| compound | symmetry | case | method | remark | K_0 [GPa] | experimental value |
|---|---|---|---|---|---|---|
| Fe4Ni | R-3m, #166 | - | EAM (force field) | - | 162 | Fe0.8Ni0.2 (alloy, ε (hcp), P63/mmc): bulk modulus 171.8 GPa (high-pressure phase, extrapolated to zero pressure, diamond-anvil XRD) |
| Ge7C | Pmn21, #31 | - | LDA | - | 86 | - |
| ordered MgSn0.5Si0.5N2 | Aem2, #39 | - | MACE-MPA-0 (machine-learned potential) | - | 133 | - |
| HfZrTiN3 | P3m1 | - | SevenNet-l3i5 (machine-learned potential) | - | 255 | - |
| Sb2Te3 | R-3m, #166 | - | PBE+D3(BJ) | - | 41 | bulk modulus 40 GPa (equation of state with B' = 4.0) |
| GeSSe | C2/m | - | LDA | - | 41 | - |
| Y4PSe3 | Pm-3m, #221 | lattice parameters set to Y4PS3 values | PET-MAD-S 1.6 (machine-learned potential) | - | 107 | - |
| SrCdAsCl | Pmm2, #25 | - | SevenNet-l3i5+D3(BJ) (machine-learned potential) | doubtful | 51 | - |
| ordered Nb0.5Ta0.5Si | P4/mmm, #123 | - | r2SCAN | - | 162 | - |
| antiperovskite La3AlN | Pm-3m, #221 | - | PET-MAD-S 1.6 (machine-learned potential) | - | 65 | - |
| TaMoN2 | Imm2 | - | MACE-MPA-0 (machine-learned potential) | - | 394 | - |
| zinc-blende CdS | F-43m | - | LAK | - | 58 | CdS (hexagonal, P63mc): bulk modulus 61.4 GPa (single crystal, 293 K, Reuss value from single-crystal elastic constants) |
| K2PbCuBr6 | Fm-3m, #225 | - | PET-OMat-S (machine-learned potential) | - | 25 | - |
| Zr2CTl MAX phase | - | lattice parameters set to Zr2CSn values | SevenNet-0 (machine-learned potential) | - | 126 | - |
| wurtzite GaP | P63mc | - | PBEsol | - | 84 | GaP (F-43m): bulk modulus 88.7 GPa |
| CdCaO2 | P-4m2, #115 | - | PBEsol | - | 77 | - |
| ScAlSb2 | P4/mmm, #123 | - | PBEsol | - | 67 | - |
| ordered InTe0.5Se0.5 | P63mc, #186 | - | rev-vdW-DF2 | - | 23 | - |
| NbPt2Ti3 | Pmc21 | - | PET-OMat-S (machine-learned potential) | - | 149 | - |
| In2NP | P-4m2, #115 | - | PET-MAD-S 1.6 (machine-learned potential) | - | 91 | - |
| ordered Hf0.5Ti0.5C | P-6m2, #187 | - | PBEsol | - | 254 | - |
| YScInN3 | P3m1 | - | PBEsol | - | 185 | - |
| K2PdC2 | P-3m1, #164 | - | PET-OMAD-S (machine-learned potential) | - | 36 | - |
| PbSi7C4Ge4 | P3m1, #156 | - | SevenNet-l3i5 (machine-learned potential) | - | 79 | - |